DFT results

LiInTe2 (P3m1)
functional: PET-OMat-S (machine-learned potential)
c11: 37.17 GPa
c12: 35.24 GPa
c13: 16.03 GPa
c33: 43.76 GPa
c44: 2.35 GPa

LiYPtSn (F-43m)
functional: r2SCAN-L
formation energy from the elements: -0.91 eV/atom

Ti3Cu2Al3 (P3m1)
functional: PET-OMat-S (machine-learned potential)
c44: 41.29 GPa
VRH Poisson's ratio: 0.303
longitudinal acoustic velocity (polycrystalline average): 5.842 km/s
polycrystalline shear wave velocity: 3.104 km/s
Debye temperature derived from elastic moduli: 410.9 K

Sc3CoIrSn (I4/mmm)
functional: DFT (PBEsol)
energy relative to the composition-weighted average of Sc3Ir2Sn and Sc3Co2Sn in their P4/mmm forms: -8.093 meV atom⁻¹
VRH Poisson's ratio: 0.307
longitudinal acoustic velocity (polycrystalline average): 4.564 km/s
polycrystalline shear wave velocity: 2.407 km/s
Debye temperature derived from elastic moduli: 306.9 K

PdIn (Pm-3m), +2.25% uniaxial strain along [111], other dimensions held
functional: MACE-MPA-0 (machine-learned potential)
remark: without LO-TO splitting
maximum zone-center phonon frequency (no LO-TO splitting): 128 cm-1

MgZnO2 (P3m1), ε_[0001] = +4.5%, uniaxial
functional: mTASK
calculated energy band gap: 3.44 eV
measured: MgZnO2 (alloy, P63mc): band gap = 4.5 eV (film)

LaSiAl (P63/mmc)
functional: rVV10
formation energy from the elements: -0.61 eV/atom

CrLi8 (I4/mmm)
functional: DFT (PBEsol)
min. optical phonon freq. at Γ (imag. as negative): 135.0 cm-1

ZnCdSn2P2As2 (C2), ε_[001] = +2%, uniaxial
functional: HSE06 hybrid DFT
calculated E_g^dir: 0.834 eV
strain energy: 1.875 meV atom⁻¹
axial stress under uniaxial loading (tensile positive): 1.210 GPa

Li2HfI6 (P-31m)
functional: r2SCAN+D3(BJ)
remark: without LO-TO splitting
maximum zone-center phonon frequency (no LO-TO splitting): 243 cm-1

Ag2MgGeS2Te2 (Fmm2)
functional: PET-OMat-S (machine-learned potential)
volume per atom: 27.4 A^3/atom

CoB (Pnma), -3% (010) biaxial strain
functional: PBEsol+DMFT
largest long-lived d-shell local moment in the paramagnetic state: 0.043 μB
max. d-shell μ_inst: 1.389 μB
quasiparticle mass renormalization: 1.259